## NbIrSi2 in Pbam, elements: metals
r²SCAN results
energy of the cheapest swap of two unlike atoms: 1.94 eV

## CsSc16N16 in P-42m
r²SCAN results
volume: 13.4 Å³ per atom

## AlSi2C2N in Cmc21
r²SCAN results
density: 3.23 g/cm³
energy above competing phases: 84 meV/atom
cohesive energy: 6.15 eV/atom

## scandium copper carbide Sc2CuC2 in I4/mmm
r²SCAN results
density: 4.44 g/cm³
cohesive energy: 5.78 eV/atom
states at Fermi level: 0.377 per eV per atom

## (H3O)UO2(HSeO3)(SeO4) in P21/c
r²SCAN+D4 results
density: 4.32 g/cm³
energy above competing phases: 4 meV/atom

## titanium aluminum germanide TiAl2Ge in Pmma
r²SCAN results
energy of formation: -0.27 eV per atom

## tantalum beryllium boride Ta3BeB5 in R32
the RPA on formation and cohesion (on r²SCAN's orbitals) results
formation energy by the RPA: -0.70 eV per atom
cohesive energy by the RPA: 6.86 eV per atom

## intermetallic FeCo2Al4 in I4/mmm
r²SCAN results
density: 5.12 g/cm³
energy above competing phases: 90 meV/atom
cohesive energy: 4.39 eV/atom
states at Fermi level: 0.22 per eV per atom

## V-phase Sc2AlSi2
r²SCAN results
bulk modulus: 108 GPa

## LiNb3O8 in P-421m
r²SCAN results
volume: 11.5 Å³ per atom
experimental value: LiNb3O8 (P21/c): volume = 11.40 Å³/atom (diffraction)

## LuAlO3 in Pnma
r²SCAN results
volume: 9.9 Å³ per atom

## sodium tantalum tungsten sulfide Na2Ta2WS6 in Cmc21, element: Na, temperature: 600, vacancies: 2
PET-MAD corrected by r²SCAN, by classical dynamics results
remark: from a line fitted to a curved Arrhenius plot
activation energy of Na's diffusion with 2% of its sites empty, in dynamics under a potential corrected by DFT: 0.16 eV

## Sc3SbO7 in C2221
r²SCAN results
volume: 11.5 Å³ per atom

## BiGeTe3 in P-31m
r²SCAN with spin-orbit coupling results
inversion energy by r2SCAN (negative if inverted): 0.01 eV

## Ac in Fm-3m, (100) surface
r²SCAN results
surface energy: 0.63 J/m²

## scandium cobalt boride ScCo2B2 in I4/mmm, (001)-oriented surface, different cut, spin-unpolarized
r²SCAN results
work function: 1.77 eV